At the HSE level, InGaP2 (space group P3m1) (-1.5% biaxial strain in the (0001) plane) shows a volume of 22 Å³/atom. At the HSE level, K2TaNbO6 (space group R3m) shows a mean electron mass of 0.60 m_e. According to HSE, ThSeF2 (space group Pmmn) has a calculated smallest direct gap of 3.451 eV and a hole mass (harmonic mean over directions) of 0.494 m_e. At the GGA-PBEsol level, intermetallic RaFe2Bi2 (space group I4/mmm) (keeping the RaMn2Bi2 lattice) shows a net moment of 1.1 μB/atom. At the MACE-MPA-0 (machine-learned potential) level, intermetallic MnRu2Zn (space group Fm-3m) (remark: not the ground state) shows a shear modulus (Hill average) of 87.63 GPa, a Young's modulus (Hill average) of 230.9 GPa, an elastic constant C11 of 284.4 GPa, an elastic constant C12 of 174.1 GPa, an elastic constant C44 of 119.5 GPa and a Poisson's ratio (Hill average) of 0.318. At the r2SCAN+D3(BJ) level, C10H6As4O4 (space group Fmmm) (biaxial ε_∥ = +2.4%, (001) plane) shows a volume of 15 Å³/atom. According to GGA-PBEsol, AgTi4 (space group R-3m) (remark: without LO-TO splitting) has a top optical phonon of 249 cm-1. According to GGA-PBEsol, TaPtSi (space group Pnma) (+1.5% biaxial strain in the (001) plane) has a volume of 15 Å³/atom. At the r2SCAN+rVV10 level, ZrMo3Se8 (space group R-3m) shows a density of 6.425 g/cm³, a mean distance to the nearest neighbour of 2.567 Å, a lattice constant a of 6.829 Å, a lattice constant c of 19.41 Å and a mean distance from the Mo site to its 6 nearest neighbours of 2.563 Å. At the GGA-PBEsol level, Bi3O2S4Sb (space group Cm) (external pressure of 1.5 GPa) shows a mean electron mass of 0.24 m_e. At the r²SCAN level, V2GaSi (vanadium gallium silicide) (space group P6_3/mmc) (keeping the Ta2GaSi lattice) shows a mean distance to the nearest neighbour of 2.531 Å and a mean distance from the V site to its 6 nearest neighbours of 2.604 Å. In experiments on VPt3 (I4/mmm), the formation enthalpy is -110 kJ/mol (direct synthesis calorimetry at 1473 K). According to SevenNet-0 (machine-learned potential), intermetallic VPt3 (space group P6_3/mmc) has an energy of formation of -0.5 eV/atom. At the mBEEF level, RbKCdO2 (rubidium potassium cadmium oxide) (space group I4mm) (biaxial ε_∥ = +1.5%, (001) plane) shows a calculated smallest direct gap of 2.152 eV. According to PET-OMAD-S (machine-learned potential), chalcopyrite As2CdSi (+1% [001] uniaxial strain) has a volume of 24 Å³/atom. According to r2SCAN+rVV10, PtReS3Se (space group P3m1) (keeping the TaPtS3Se lattice) has a net moment of 0.2 μB/atom. According to GGA-PBEsol, LaAlSe3 (space group Pm-3m) has a Poisson's ratio (Hill average) of 0.286, a longitudinal speed of sound in a polycrystal of 4.635 km/s, a transverse speed of sound in a polycrystal of 2.538 km/s and an elastic Debye temperature of 295.2 K.